Computed values

r²SCAN gives CrCu₅ in P4/mmm, no. 123 (at the lattice parameters of CrNi₅) a nearest-neighbor distance averaged over all atoms of 2.452 Å and an avg. NN distance at the Cu site (12 neighbors) of 2.463 Å.
r²SCAN predicts that HfZr₂N in C2, no. 5 (uniaxially strained by -1% along [100]) (remark: without LO-TO splitting) has a highest Γ-point phonon frequency of 513 1/cm.
PET-OMat-S+D3(BJ) (machine-learned potential) predicts that Lu₄N₂O₃ in C2/m, no. 12 has a Hill-averaged shear modulus G_H of 68.85 GPa, a Young's modulus (Voigt–Reuss–Hill average) of 176.2 GPa, a ν_VRH of 0.279, a longitudinal sound velocity v_l (polycrystalline) of 4.739 km/s, a polycrystalline shear wave velocity of 2.622 km/s and a Debye temperature from elastic constants of 358.4 K.
r2SCAN50+SOC predicts that Zn₆S₅O in Pm, no. 6 has a volume per atom of 18.1 Å³/atom.
r²SCAN predicts that Hg₃Te₂Cl₂ in I2₁3, no. 199 has a volume per atom of 30.2 Å³/atom. In experiments on it, the volume is 29.01 Å³/atom (diffraction).
optB86b-vdW predicts that Zr₆In₃C₂As in Cm, no. 8 (remark: doubtful: it includes the strain energy of another functional's geometry) has a mixing energy relative to Zr₂InAs and Zr₂InC in the R3m structure of 58.2 meV/atom.
GGA-PBEsol predicts that WInO4 in Cmmm has an average DOS within approximately ±0.2 eV of the Fermi level of 0.217 states/eV per atom, a Hill-averaged shear modulus G_H of 80.12 GPa, a Young's modulus (Voigt–Reuss–Hill average) of 212.0 GPa, a ν_VRH of 0.323, a longitudinal sound velocity v_l (polycrystalline) of 6.064 km/s and a polycrystalline shear wave velocity of 3.099 km/s.
GGA-PBEsol predicts that Al₃As₂Sb in Imm2, no. 44 has a length of lattice vector a of 4.128 Å, a b-axis length of 12.37 Å, a c of 5.826 Å, a calculated density of 3.935 g/cm^3 and a nearest-neighbor distance averaged over all atoms of 2.489 Å.